Calculated properties

With r2SCAN+rVV10, we obtain for Pt3Sb4Te2 (P31m) a cell volume per atom of 24.1 Å³ per atom.

With r²SCAN, we obtain for clinopyroxene NaTiSi2O6 a cell volume per atom of 11.0 Å³ per atom. Experiment gives NaTiSi2O6 (C2/c) a volume of 10.93 Å³/atom (215 K, diffraction).

Calculations on CdSiAsP (Cc) with r2SCAN+D4 yield a cell volume per atom of 22.3 Å³ per atom.

Calculations on ScPtP (Pnma) with r²SCAN yield a cell volume per atom of 15.8 Å³ per atom.

Calculations on Na3CaMnN3 (C2/m) with r²SCAN yield a cell volume per atom of 17.3 Å³ per atom.

Calculations on RbBaVS4 (P2_1/m) with r2SCAN+rVV10 yield a cell volume per atom of 28.2 Å³ per atom.

With r²SCAN, we obtain for Ti2Mo (I4/mmm) a cell volume per atom of 16.5 Å³ per atom.

With r²SCAN, we obtain for Ti7MoN8 (Fm-3m) a cell volume per atom of 9.5 Å³ per atom.

With r²SCAN, we obtain for CaLu2S4 (Pnma) a cell volume per atom of 22.7 Å³ per atom. In experiments on it, the volume is 22.62 Å³/atom (diffraction).

Calculations on hilgenstockite (tetracalcium phosphate) with r²SCAN yield a cell volume per atom of 13.1 Å³ per atom. Experiment gives it a volume of 13.29 Å³/atom (diffraction).

With r²SCAN, we obtain for AgMgGaTe3 (C222_1) a cell volume per atom of 31.7 Å³ per atom.

Calculations on TaRu4Zn3 (P4/mmm) (no spin) with r²SCAN yield a cell volume per atom of 13.9 Å³ per atom.

With r²SCAN, we obtain for beta-tantalum (P4_2/mnm) a cell volume per atom of 18.4 Å³ per atom. In the lab, Ta (P-421m) shows a volume of 18.41 Å³/atom (diffraction).

With r²SCAN, we obtain for CoIn3 (P42/mnm) a cell volume per atom of 20.5 Å³ per atom. Experiment gives CoIn3 (P42/mnm) a volume of 20.68 Å³/atom (diffraction).

Calculations on Zr3Te2 (I4/mmm) with rev-vdW-DF2 yield a cell volume per atom of 25.1 Å³ per atom.

With r2SCAN+rVV10, we obtain for BeSiSb2 (I-42d) a cell volume per atom of 24.3 Å³ per atom.

With r2SCANh, we obtain for CaMg7Hg8O16 (C2/m) a cell volume per atom of 13.7 Å³ per atom.

Calculations on Bi25O38 (P1) with r2SCAN+rVV10 yield a cell volume per atom of 16.9 Å³ per atom.

Calculations on lead zinc niobate (Cm) with r²SCAN yield a cell volume per atom of 13.7 Å³ per atom.

With r²SCAN, we obtain for CuPSe (Pnma) a cell volume per atom of 19.3 Å³ per atom.

With GGA-PBEsol, we obtain for TaTe4 (P4/mcc) a cell volume per atom of 28.6 Å³ per atom. When TaTe4 (P4cc) is measured, the volume is 28.89 Å³/atom (diffraction).

Calculations on MnBe2Si (R3m) with r²SCAN yield a cell volume per atom of 10.8 Å³ per atom.

With r²SCAN, we obtain for Ir7WN16 (P1) a cell volume per atom of 9.3 Å³ per atom.

With r2SCAN0, we obtain for Sr4Ca11TiO16 (I4/mmm) a cell volume per atom of 14.3 Å³ per atom.